Simulation summary

## Y2CaO2 in I4/mmm
r²SCAN+rVV10 results
elastic shear modulus: 25 GPa
Young's modulus (Y): 64 GPa

## RhBi in P4/nmm
r2SCAN results
atomic volume: 26.4 Å^3/atom
observed: RhBi (P63/mmc): volume = 20.55 Å³/atom (diffraction)